Calculated properties

Formula; Symmetry; System; Theory; Theoretical band gap [eV]; expt.
MgIn2ZrN4; I-42m; -; TM; 1.37; -
InYSiGeO7; P1; -; DFT (PBEsol); 3.27; -
Ga2Pd2HfLa; P-3m1; -; hybrid DFT (HSE06); 0.00; -
ordered Cd2SnSe0.5Te2.5; P3m1; -; DFT (LDA); 0.00; -
BiCdRbBr3Cl3; P1; -; DFT (PBEsol); 3.65; -
Cd2PdY3; P4/mmm; -; DFT (r2SCAN); 0.00; -
MgSc2B6; P6/mmm; -; DFT (LDA); 0.00; -
ZGP; P-4m2; +3% equibiaxial strain in (001), other strain components zero; DFT (LDA); 0.00; unstrained ZnGeP2 (chalcopyrite, I-42d): band gap = 2.2 eV (298 K)
Mo2W3Ta; Cmm2; -; PBEsol+DMFT; 0.00; -
Pd2B; Pnnm; uniaxial [001] strain of +1%; DFT (r2SCAN); 0.00; -
ordered Al2Se0.5S2.5; P1; -; DFT (LDA); 2.65; -
BiLuO2; R-3m; -; hybrid DFT (HSE06); 0.00; -
InAcTe2; P21/m; -; DFT (r2SCAN); 1.55; -
NiRuSc2; P4/mmm; -; r2SCAN+SOC; 0.00; -
A15 triniobium germanide; -; uniaxial [001] strain of -1.5%; HISS+SOC; 0.00; unstrained Nb3Ge (Pm-3n): band gap = 0 eV (a metal, no gap)
Al5GaPAs5; P3m1; +2.4% equibiaxial strain in (0001), other strain components zero; DD-r2SCANH; 2.01; -
TaPtGa; F-43m; -; SCAN; 1.33; -
disodium selenide; P-3m1; -; hybrid DFT (HSE06); 2.06; -
PbLi2GeS3Se; Cm; -2% (010) biaxial strain; TASK; 3.02; -
Cs4H4TeS3; Cm; -; hybrid DFT (HSE06); 2.19; -
alpha-titanium nitride bromide; Pmmn; -; HSE06+D3(BJ); 1.60; -
lanthanum oxyselenide; I4/mmm; -1% (001) biaxial strain; MS1; 3.00; -
AlCoMn2; F-43m; [110]–[001] shear strain: +3%; optB86b-vdW; 0.00; -
Sr3Bi2Se6; R-3m; -1.5% uniaxial strain along [1-100], other dimensions held; r2SCAN+D3(BJ)-ATM; 1.02; -